Within DFT-LDA, cubic cadmium fluoride is found to have a calculated lowest direct bandgap of 3.332 eV. Experiment gives it a smallest direct gap of 8.4 eV.

Within HSE06@PBE, a (001) slab of monoclinic GeSiO₄ (#4) (14.0 Å film) is found to have a calculated lowest direct bandgap of 4.603 eV.

Within HSE06@PBE, a (11-20) slab of wurtzite boron phosphide (11.2 Å film) is found to have a calculated lowest direct bandgap of 2.252 eV. When BP (F-43m) is measured, the smallest direct gap is 4.25 eV (film, photo- and electroreflectance).

A (110) slab of cubic rubidium hexafluorosilicate (Rb₂SiF₆) (#225) (12.2 Å film) was studied in DFT (PBE), where its calculated lowest direct bandgap equals 6.442 eV.

A (11-20) slab of trigonal GaInAs₂ (#156) (6.2 Å film) was studied in DFT (PBEsol), where its calculated lowest direct bandgap equals 0.891 eV. In the lab, Ga0.5In0.5As (alloy, F-43m) shows a band gap of 0.72 eV (polycrystal, 300 K, direct, n = 5e16 to 2.5e18 cm-3, photoconductivity).

A (10-10) slab of rhombohedral AlInS₃ (#148) (3.7 Å film) was studied in HSE06@PBE, where its calculated lowest direct bandgap equals 2.985 eV.

A two-dimensional (2D) nanosheet of α-germanium selenide (2 layers) was studied in optB88-vdW, where its calculated lowest direct bandgap equals 1.015 eV. In experiments on GeSe (Pnma), the smallest direct gap is 1.52 eV (nanostructure, 4 layers, diffuse reflectance).

Within DFT-LDA, a (001) slab of CaC2-type barium peroxide (13.7 Å film) is found to have a calculated lowest direct bandgap of 2.148 eV.

Within DFT (PBE), orthorhombic HZO (HfZrO₄) (#59) is found to have a calculated lowest direct bandgap of 4.190 eV.

Within PBE0@PBE, a (100) slab of orthorhombic BAlN₂ (#31) (12.7 Å film) is found to have a calculated lowest direct bandgap of 4.675 eV.

Within GLLB-SC, a two-dimensional (2D) nanosheet of trigonal bismuth telluroiodide (BiTeI) (#156) (1 layer) is found to have a calculated lowest direct bandgap of 3.012 eV. In experiments on bulk BiTeI (P-3m1), the band gap is 0.38 eV.

Within HSEsol, a (110) slab of beta-beryllium oxide (8.2 Å film) (remark: doubtful: the cell's symmetry or starting geometry may have kept it from a lower structure) is found to have a calculated lowest direct bandgap of 3.960 eV. In the lab, bulk BeO (P63mc) shows a band gap of 10.6 eV.

InGaAlP3 (P3m1) was studied in HSE06@PBE, where its calculated lowest direct bandgap equals 1.785 eV.

A (10-10) slab of trigonal InSc₂N₃ (#164) (5.6 Å film) was studied in DFT (PBE), where its calculated lowest direct bandgap equals 0.537 eV.

Within PBE0@PBE, a (110) slab of orthorhombic barium zinc fluoride (BaZnF₄) (#36) (12.1 Å film) is found to have a calculated lowest direct bandgap of 7.774 eV.

Within MS2, the (010) surface of Sb4SeTe5 (C2/m) (4.2 Å film) is found to have a calculated lowest direct bandgap of 1.361 eV.

Within DFT (PBEsol), a (010) slab of monoclinic SnGeO₄ (#14) (9.3 Å film) is found to have a calculated lowest direct bandgap of 1.732 eV.

cubic cuprous oxide (Cu₂O) (#224) was studied in PBEsol+U, where its calculated lowest direct bandgap equals 0.795 eV. In experiments on it, the band gap is 2.1 eV (direct).

CsRbI2 (R-3m) was studied in DFT (PBE), where its calculated lowest direct bandgap equals 3.818 eV.

Within SCAN, a (100) slab of tetragonal gallium phosphate (GaPO₄) (#82) (9.9 Å film) is found to have a calculated lowest direct bandgap of 3.735 eV. As measured, bulk GaPO4 (P3121) has a band gap of 7.1 eV.

A (11-20) slab of LiNbO3-type lithium tantalate (10.4 Å film) was studied in HSE06@PBE, where its calculated lowest direct bandgap equals 5.274 eV. Measurements on bulk LiTaO3 (R3c) find a smallest direct gap of 4.9 eV (298 K).

Within r²SCAN+rVV10, monoclinic W₂SSe₃ (#10) is found to have a calculated lowest direct bandgap of 1.279 eV.

A (100) slab of t-zirconia (16.3 Å film) was studied in HSE06@PBE, where its calculated lowest direct bandgap equals 5.485 eV. In the lab, ZrO2 (tetragonal, P42/nmc) shows a smallest direct gap of 5.87 eV (film, nanostructure, 5 nm layers in Al2O3 nanolaminate, Al2O3 absorption subtracted, optical transmission and reflection).

A two-dimensional (2D) nanosheet of Si₃H (with Cl for the outermost H) was studied in HSE06 hybrid DFT, where its calculated lowest direct bandgap equals 2.254 eV.